compound; space group; case; experiment; method; remark; magnetic moment [μ_B/atom]
cubic GdIn; Pm-3m; -; -; r²SCAN; -; 3.69
MnSe; P63mc; -; -; PBE0; not the ground state; 2.50
orthorhombic CdCoO2; Pmc21; -; -; PBE; -; 0.77
cubic CoCuAl; F-43m; (111) plane strained biaxially by +1.5%, remaining dimensions unchanged; -; PBE; -; 0.28
cubic TiCoAl2; Fm-3m; in the FeCoAl2 lattice; -; r²SCAN; -; 0.36
trigonal SnReSe4; P-3m1; at 2 gigapascals; -; LDA; -; 0.13
hexagonal BaVS3; -; -; -; r²SCAN; -; 0.20
tetragonal CoPtAl2; P4/mmm; +2% (001) biaxial strain; -; optB86b-vdW; -; 0.17
rhombohedral Co3Mn2S2; R-3m; -3% (0001) biaxial strain; -; PBEsol; -; 1.02
tetragonal MnS; I-4m2; +2% (001) biaxial strain; -; HSE06; -; 0.00
MoOS; F-43m; +1.8% shear strain between [001] and [110]; -; LDA; -; 0.66
orthorhombic FeSb; Cmcm; -; -; RPBE; -; 0.00
CuCr2O4; Fd-3m; -; CuCr2O4 (spinel): saturation moment per atom = 0.1 μB (4.2 K, at 7.4 kG); PBEsol; -; 0.71
WCo2Al; Fm-3m; spins alternating (001) planes; -; LDA; -; 0.00
orthorhombic Zr11VO24; Pmm2; -; -; HSE06; -; 0.03
rhombohedral Mo4AlSe8; R3m; -; -; PBE; -; 0.08
PrCoMnSi2; I-4m2; -; -; PBEsol; -; 0.11
tetragonal FeCo3PdNi3; P-4m2; +2.4% axial strain along [001] at fixed cross-section; -; LDA; -; 1.21
cubic LiCuMn4S8; F-43m; -; -; PBEsol; -; 0.71
orthorhombic WVSi2; Pmc21; in the WTiSi2 lattice; -; PBEsol; -; 0.16
tetragonal CrWN2; P4/mmm; -; -; PBEsol; -; 0.49
cubic Sr2MnMoO6; Fm-3m; at 4.5 gigapascals; -; vdW-DF-cx; doubtful; 0.13
orthorhombic LuVIn; Fmm2; -; -; revPBE; -; 0.00
kappa-carbide Fe3AlC; -; -0.75% (110) biaxial strain; -; PBEsol; doubtful; 0.34
hexagonal HfNi6Ge4Si2; P6/mmm; -; -; PBE; -; 0.00
cubic Eu2HgCd; Fm-3m; in the Eu2HgIn lattice; -; PBE; -; 3.53
Na3Ca2VO6; Fddd; -; -; PBE+U; -; 0.00
BaEu3O4; Pm-3m; -; -; PBEsol; -; 2.61
cubic La2MnNiO6; Fm-3m; -; La2MnNiO6 (P21/c): saturation moment per atom = 0.439 μB (polycrystal, 5 K, magnetization up to 5 T); LDA; -; 0.49
Cr3GeO8; Pmmm; -; -; PBE; -; 0.50
MoPF; P-6m2; -; -; vdW-DF; -; 0.09
rhombohedral CoNi; R-3m; -; CoNi (alloy, Fm-3m): saturation moment per atom = 1.235 μB (magnetic induction); BLYP; -; 1.12